beta-iron monoboride in Pnma, spins antiparallel between neighbouring (010) planes by GGA-PBEsol => lattice constant a 5.336 Å, lattice constant b 2.948 Å, lattice constant c 3.965 Å, density 7.097 g/cm³, mean distance to the nearest neighbour 1.957 Å; vs measured: FeB (Pnma): a = 5.502, b = 2.948, c = 4.06 Å (300 K, diffraction, on the paper's own axes), density = 6.71 g/cm³ (X-ray density)
10H-zinc sulphide, +4.5% axial strain in the [0001] direction by GGA-PBE => lattice constant a 3.813 Å, lattice constant c 32.86 Å, density 3.911 g/cm³, mean distance to the nearest neighbour 2.367 Å, shortest distance from S to its first shell of neighbours 2.366 Å, longest distance from S to its first shell of neighbours 2.420 Å; vs measured: unstrained ZnS (10-layer polytype, P63mc): a = 3.824, c = 31.2 Å (diffraction); unstrained ZnS (wurtzite, P63mc): density = 4.087 g/cm³ (298 K, artificial, 0.15% Fe total impurity)
rhombohedral ScYLu2O6 in R32, under 4.5 GPa pressure by GGA-PBEsol => lattice constant a 5.649 Å, lattice constant c 13.91 Å, density 7.512 g/cm³, mean distance to the nearest neighbour 2.065 Å, mean distance from the Lu site to its 6 nearest neighbours 2.146 Å
YScGa4N6 in Cm, -2.4% biaxial strain in the (001) plane by GGA-PBE => lattice constant a 5.719 Å, lattice constant b 9.932 Å, lattice constant c 5.391 Å, density 5.388 g/cm³, mean distance to the nearest neighbour 1.985 Å, shortest distance from Y to its first shell of neighbours 2.226 Å
rhombohedral Sc4InN5 in R-3m, (0001)-plane biaxial strain: -0.8% by GGA-PBE => lattice constant a 3.205 Å, lattice constant c 39.42 Å, density 5.180 g/cm³, mean distance to the nearest neighbour 2.258 Å, shortest distance from In to its first shell of neighbours 2.319 Å, longest distance from In to its first shell of neighbours 2.319 Å
tetragonal Fe4Nb4Si7 in I4/mmm by GGA-PBE => lattice constant a 12.63 Å, lattice constant c 4.986 Å; vs measured: a = 12.652, c = 4.981 Å (Zr4Co4Ge7 type)
CuInSe2 in P3m1 by GGA-PBEsol => lattice constant a 4.068 Å, lattice constant c 6.723 Å, density 5.795 g/cm³, mean distance to the nearest neighbour 2.450 Å, shortest distance from Se to its first shell of neighbours 2.389 Å, longest distance from Se to its first shell of neighbours 2.666 Å; vs measured: CuInSe2 (I-42d): density = 5.75 g/cm³
rhombohedral Ge2Si3 in R3m, (0001)-plane biaxial strain: -1.2% by GGA-PBE => lattice constant a 3.894 Å, lattice constant c 48.49 Å, density 3.591 g/cm³, mean distance to the nearest neighbour 2.387 Å, shortest distance from Ge to its first shell of neighbours 2.396 Å, longest distance from Ge to its first shell of neighbours 2.479 Å
Ti4CN3 in Pmmm, at 9 GPa by GGA-PBEsol => lattice constant a 2.958 Å, lattice constant b 4.183 Å, lattice constant c 11.84 Å, density 5.563 g/cm³, mean distance to the nearest neighbour 2.085 Å, shortest distance from C to its first shell of neighbours 2.079 Å
rhombohedral In3GaAs4 in R3m, +1.2% axial strain in the [0001] direction by GGA-PBE => lattice constant a 4.294 Å, lattice constant c 42.66 Å, density 5.220 g/cm³, mean distance to the nearest neighbour 2.612 Å, shortest distance from Ga to its first shell of neighbours 2.508 Å, longest distance from Ga to its first shell of neighbours 2.595 Å
trigonal lithium indium telluride (LiInTe2) in P3m1 by GGA-PBEsol => lattice constant a 4.507 Å, lattice constant c 7.276 Å, density 4.889 g/cm³, mean distance to the nearest neighbour 2.711 Å; vs measured: LiInTe2 (tetragonal, I-42d): density = 4.87 g/cm³
Si2N2O in Cmc21, -2% biaxial strain in the (010) plane by GGA-PBEsol => lattice constant a 8.743 Å, lattice constant b 5.564 Å, lattice constant c 4.768 Å, density 2.869 g/cm³, mean distance to the nearest neighbour 1.659 Å, shortest distance from Si to its first shell of neighbours 1.624 Å; vs measured: Si2N2O (Cmc21): a = 8.843, b = 5.473, c = 4.835 Å (on the paper's own axes); unstrained Si2N2O (sinoite, Cmc21): density = 2.84 g/cm³ (calculated from X-ray cell)